r²SCAN+rVV10 gives the (010) surface of FeSb2 in Pnnm (16.1 Å film) a calculated Eg of 0.0 eV. Measurements on bulk FeSb2 (marcasite, orthorhombic Pnnm) find a band gap of 0.03 eV (single crystal, four-probe resistivity).
PBEsol predicts that the (10-10) surface of Ca2Cu3Ge in P63/mmc (4.6 Å film) has a calculated Eg of 0.0 eV.
HSE12 predicts that Hf₃N₄ (trihafnium tetranitride) in R-3m has a calculated Eg of 2.3 eV. Measurements on Hf3N4 (I-43d) find a band gap of 1.8 eV (at an unstated temperature, by x-ray absorption and emission).
HSE06 predicts that Zr₂PdAl₃ in P6₃/mmc has a calculated Eg of 0.0 eV.
WC predicts that a (110)-oriented film of InSb (indium monoantimonide) (~8 Å thick, outermost Sb replaced by As) has a calculated Eg of 0.0 eV.
HSE06 gives Zn₂WMoN₄ in P-6m2 a calculated Eg of 0.9 eV.
r²SCAN+SOC predicts that the (010) surface of Ta2WMo2 in Fmm2 (9.1 Å film) has a calculated Eg of 0.0 eV.
PBEsol gives a (110) film of ErZn (about 7 Å thick, with Y for the outermost Er) a calculated Eg of 0.0 eV.
HSE12s gives Ir₂CoZn(1 0 0) surface in I-4m2 (5.5 Å thick film) a calculated Eg of 0.0 eV.
HISS gives Ga₆P₅As in P31m a calculated Eg of 2.3 eV.
r2SCAN gives Zr₅Fe₄Rh(1 0 1) surface in P4/mmm (12.4 Å thick film) a calculated Eg of 0.0 eV.
HSE06 gives ordered LaSe₀.₈S₀.₂(1 1 0) surface in I4/mmm (6.0 Å thick film) a calculated Eg of 0.0 eV.
GW (G0W0 from HSE06) predicts that Sr₃Ta₂O₈ in R-3m has a calculated Eg of 6.4 eV.
PBEsol gives the (0001) surface of In2Sn7 in P-31m (8.6 Å film) a calculated Eg of 0.0 eV.
HSE06 predicts that Zr₂CuSi₄(0 0 1) surface in Cmcm (9.2 Å thick film) has a calculated Eg of 0.0 eV.
PBEsol predicts that the (11-20) surface of ThCu2P2 in P-3m1 (5.9 Å film) (remark: doubtful: the gap is so narrow that the bands may be crossed or inverted) has a calculated Eg of 0.1 eV.
vdW-DF2 predicts that Ca₄SnGeTe₆ in C2/m has a calculated Eg of 1.2 eV.
PBEsol gives Ti₄FeRh(1 1 0) surface in P4/mmm (4.2 Å thick film) a calculated Eg of 0.0 eV.
HSE06 gives Ga₃PAs₂(1 1 0) surface in C222₁ (5.3 Å thick film) (remark: doubtful: the cells may differ in a second way, such as a distortion that only some of them made, so their differences needn't come from the stated change) a calculated Eg of 1.9 eV.
HSE06 gives HfZr₃VN₅ in I4mm (remark: not the ground state) a calculated Eg of 0.0 eV.
r2SCAN predicts that InAuCuBi(11-20) surface in P3m1 (4.3 Å thick film) has a calculated Eg of 0.0 eV.
MS-B86bl gives Y3Pd2Al in P4/mmm a calculated Eg of 0.0 eV.
LDA predicts that a (10-10)-oriented film of Mg₂Ir₃Sb (~8 Å thick, indexed on the ordered crystal's axes, outermost Mg replaced by In) has a calculated Eg of 0.0 eV.
HSE06 predicts that Fr₂RbSb in P6₃/mmc has a calculated Eg of 0.3 eV.